Calculated properties

compound  space group  theory  atomic volume [Å^3/atom]  experimental value
hafnium zirconium selenide (Hf4ZrSe10)  C2/m  PET-OMAD-S+D3(BJ) (machine-learned potential)  22.5  -
Sr6GeN2  C2/m  r²SCAN+D3(BJ)  31.1  -
titanium vanadium oxide (TiVO4)  Pmma  DFT-PBEsol  10.9  -
Ni3Si4  C2/m  r²SCAN+rVV10  12.4  -
lanthanum chromium selenide (LaCrSe3)  Pnma  PET-OMat-S (machine-learned potential)  22.8  -
niobium molybdenum carbide (NbMo2C3)  P-62c  DFT-HSE06  10.5  -
magnesium iron nickel carbide (MgFeNi2C)  P4/mmm  SevenNet-l3i5 (machine-learned potential)  11.4  -
palladium gold indium antimonide (Pd5AuInSb)  Amm2  DFT-PBEsol  16.1  -
indium rhodium bromide (InRhBr6)  C2  r²SCAN+D3(BJ)  28.7  -
zinc cadmium mercury telluride (Zn2CdHgTe4)  I-42m  SevenNet-0+D3(BJ) (machine-learned potential)  31.4  -
copper gallium sulfide (CuGaS2)  Fdd2  DFT-r2SCAN  18.6  CuGaS2 (I-42d): volume 18.72 Å³/atom (diffraction)
BST50 (BaSrTi2O6)  R3m  DFT-PBEsol  12.2  -
Sr-Ir-Cd-In compound Sr2IrCdIn  Cm  MACE-MPA-0 (machine-learned potential)  29.3  -
Na2Sb2Se3S  Pm  DFT-PBEsol  24.5  -
Sn4PbGe3Se2Te6  Pm  PET-MAD-S 1.6 (machine-learned potential)  30.4  -
BaMgAsH  P4/nmm  BEEF-vdW  23.7  -